{"compound": "ZrAl", "space_group": "P4/mmm", "method": "DFT-PBEsol", "average volume per atom [Å^3/atom]": 18.8}
{"compound": "Au2ZnGeS4", "space_group": "I-42m", "system": "at 4.5 gigapascals", "method": "DFT-PBEsol", "lattice parameter a [Å]": 5.248, "volumetric mass density [g/cc]": 6.902, "avg. NN distance rNN [Å]": 2.297, "min. S–1NN distance [Å]": 2.242, "maximum first-shell bond length around sulfur [Å]": 2.434, "ΔV/V0 [%]": -5.038}
{"compound": "ZrWN2", "space_group": "P4/mmm", "method": "DFT-PBEsol", "mean density of states in a window of roughly ±0.2 eV centred on EF [states/eV per atom]": 0.545, "mean magnitude of the group velocity on the Fermi surface [10⁵ m/s]": 6.278}
{"compound": "Na2In2S3", "space_group": "C2/m", "system": "-0.8% biaxial strain in the (010) plane", "method": "PET-MAD-S 1.6 (machine-learned potential)", "E(ε) − E(0) [meV/atom]": 0.765, "average of the two in-plane principal stresses (tension taken as positive) [GPa]": -0.605}
{"compound": "Hf4ZrCN4", "space_group": "R3m", "system": "uniaxial [1-100] strain of +2.4%", "method": "DFT-PBE", "average strain perpendicular to the loading direction [%]": -0.623}
{"compound": "Ge2SiC", "space_group": "P-6m2", "method": "GFN1-xTB (tight binding)", "average volume per atom [Å^3/atom]": 25.2}
{"compound": "BaAl2ZrO6", "space_group": "P4/mmm", "method": "LDA (VWN)", "computed electronic band gap [eV]": 1.70}
{"compound": "LaTeCl", "space_group": "P4/nmm", "system": "-2.4% uniaxial strain along [110]", "method": "PET-OMat-S (machine-learned potential)", "E(ε) − E(0) [meV/atom]": 4.756, "applied uniaxial stress (σ > 0 for tension) [GPa]": -2.267}
{"compound": "chlorargyrite (silver chloride)", "method": "DFT-PBE", "average volume per atom [Å^3/atom]": 22.0, "experiment": "volume = 21.33 Å³/atom (diffraction)"}
{"compound": "Be2YNbSi2", "space_group": "P-3m1", "system": "(0001) in-plane biaxial strain of -1%", "method": "DFT-PBE", "mean density of states in a window of roughly ±0.2 eV centred on EF [states/eV per atom]": 0.203}
{"compound": "GeS", "system": "sheet, +1.5% biaxial strain in its plane", "method": "WC", "computed electronic band gap [eV]": 1.52}
{"compound": "SnSi5Ge6", "space_group": "C2", "method": "DFT-PBE", "K0 [GPa]": 67}